DFT results

Crystal; Symmetry; System; Functional; Remark; Result; experimental value
ordered AgCl₀.₅Br₀.₅; R-3m; neutral missing Cl atom, biaxially strained by -1.5% in the (0001) plane ({111} in cubic notation), cell of 28 atoms, elemental reference states; DFT-PBEsol; doubtful: it includes the strain energy of another functional's geometry; E_form 3.21 eV; -
O6 Pb5 Sn1; Pm; 2D sheet, 2L; r2SCAN+rVV10; doubtful; ionization potential (IP) 3.79 eV; -
Ba1 O6 Sr1 Ti2; P4mm; O-site N (site 4 of 4), x_N = 16.7%; TPSS; -; "total spin moment per cell 1 μB; maximum local spin moment 0.573 μB"; -
Al1 As3 Ga1 In1(11-20) surface; P3m1; 8.3 Å thick; DFT-PBE; -; computed energy gap 1.15 eV; -
Mg1 O2 Pb1; P4mm; 2D sheet, 1-layer-thick film; HSE06@PBE; doubtful; ionization potential (IP) 4.99 eV; -
Cu4 In3 Sn1; Pmm2; -; DFT (LDA); -; average DOS within approximately ±0.4 eV of the Fermi level 0.335 states/eV per atom; -
beta-Si₃N₄(0001) surface; P6₃/m; 4.4 Å thick; DFT (LDA); doubtful: it includes the strain energy of another functional's geometry; surface energy σ 3.21 J m-2; Si3N4 (phase not stated): mean surface energy = 1.8 J/m² (clean powder surface)
Laves phase KBi₂; -; Bi-site Ge, 1-in-16 replacement; PET-OMAD-S (machine-learned potential); -; substitution energy E_sub 0.62 eV; -
NbSe2; P63/mmc; sheet, 3 layers; rSCAN; -; WF 5.15 eV; -
Mo1 S8 Ta1 W2; Pmm2; W-site Bi (site 1 of 2), 1-in-4 replacement; r2SCAN+rVV10; -; average DOS within approximately ±0.4 eV of the Fermi level 0.152 states/eV per atom; -
Hf1 O2; P4₂/nmc; Hf-site Sn, 1-in-8 replacement; PET-OMat-S (machine-learned potential); -; substitution energy E_sub 6.13 eV; -
ordered GaP₀.₅As₀.₅(11-20) surface; R3m; 3.9 Å thick; DFT (LDA); -; "mean nearest-neighbour distance 2.308 Å; slab thickness d between the centres of the outermost atoms 2.564 Å; smallest interatomic separation 2.263 Å"; -
C2 Nb1 Si1(10-10) surface; P6₃mc; 11.0 Å thick; DFT (LDA); -; average DOS within approximately ±0.2 eV of the Fermi level 0.328 states/eV per atom; -
Se4 Sn1 Zr1; P-3m1; neutral missing Sn atom, vs. pure elements, 24 atoms/cell; DFT (LDA); doubtful: it includes the strain energy of another functional's geometry; E_form 3.18 eV; -
Mg2 Si1(1 1 0) surface; Fm-3m; 6.7 Å thick; DFT-r2SCAN; -; CBM depth below vacuum 4.02 eV; -
ordered CdSe₀.₅Te₀.₅; P-4m2; Se-site I, 1-in-8 replacement; DFT (LDA); doubtful: it includes the strain energy of another functional's geometry; substitution energy E_sub 0.36 eV; -
BaAgAs; P63/mmc; (11-20) surface, 4.5 Å film; optB88-vdW; -; CBM depth below vacuum 2.84 eV; -
Au3 Li1; -; (111)-oriented film, ~9 Å thick; DFT-PBEsol; doubtful; average DOS within approximately ±0.2 eV of the Fermi level 0.300 states/eV per atom; -
delta′-NbN(10-10) surface; -; 10.2 Å thick; DFT-PBEsol; -; WF 3.80 eV; NbN (phase not stated): work function = 3.92 eV
Cd1 Se3 Zn2(11-20) surface; P3m1; 8.3 Å thick; Stillinger-Weber (force field); -; surface energy σ 0.86 J m-2; -
Ga1 In3 Se2 Te2; P3m1; Te-site Sb (site 1 of 2), 1-in-8 replacement; PBE+D3(BJ); doubtful: the moment doesn't fit the electron count, so bands are partly filled on this k-mesh; "total spin moment per cell 0.526 μB; maximum local spin moment 0.031 μB"; -
ordered GeS₀.₄Te₀.₆(0 1 0) surface; Cm; 6.0 Å thick; DFT-PBEsol; -; ionization potential (IP) 4.77 eV; -
kesterite-type Cu₂ZnGeTe₄; -; Cu-site Co (site 1 of 2), 25% Co doping, +0.8% biaxial strain in the (001) plane; DFT-r2SCAN; doubtful: the moment doesn't fit the electron count, so bands are partly filled on this k-mesh; "total spin moment per cell 2.125 μB; maximum local spin moment 1.976 μB"; -
Ge2 Na6 Zn1; C2/m; -; DFT-PBEsol; -; formation enthalpy -0.09 eV/atom; -
In3GaSe3S; P3m1; Sb substituting for S, under -3% of biaxial strain in the (0001) plane (on the ordered crystal's own axes), 1 in 4; r2SCANh; -; "computed largest eigenvalue gap in the neighborhood of the Fermi level 1.395 eV; computed energy gap between occupied and unoccupied states 0.000 eV"; -
H3 Li2 Na1(10-10) surface; P-3m1; 13.1 Å thick; MS2; -; ionization potential (IP) 4.39 eV; -
Ba5 O2 Pb1 Sn1 Sr1; P4/mmm; -; PBE+D3; -; formation enthalpy -1.44 eV/atom; -
As1 Ga1 I1 Li1(11-20) surface; R3m; 12.4 Å thick; DFT-r2SCAN; -; CBM depth below vacuum 3.87 eV; -
B1 N1; P-6m2; -; DFT-HSE06; -; computed energy gap 5.62 eV; optical gap = 6.04 eV (deep-UV cryogenic micro-photoluminescence of the exciton)
Al2 Ga1 P3; P3m1; neutral P antisite on the Ga site, vs. pure elements, 24 atoms/cell; DFT-PBEsol; -; E_form 2.50 eV; -
karrooite (MgTi₂O₅); Cmcm; (0 0 1) slab, 15.0 Å thick; DFT-r2SCAN; -; computed lowest direct bandgap 3.065 eV; bulk MgTi2O5 (pseudobrookite, Cmcm): band gap = 3.4 eV
orthorhombic MgGeN₂; Pna2₁; -; HSE06@PBE; -; "computed largest eigenvalue gap in the neighborhood of the Fermi level 4.287 eV; computed energy gap between occupied and unoccupied states 4.287 eV"; MgGeN2 (Pna21): band gap = 4.28 eV (film, optical transmittance)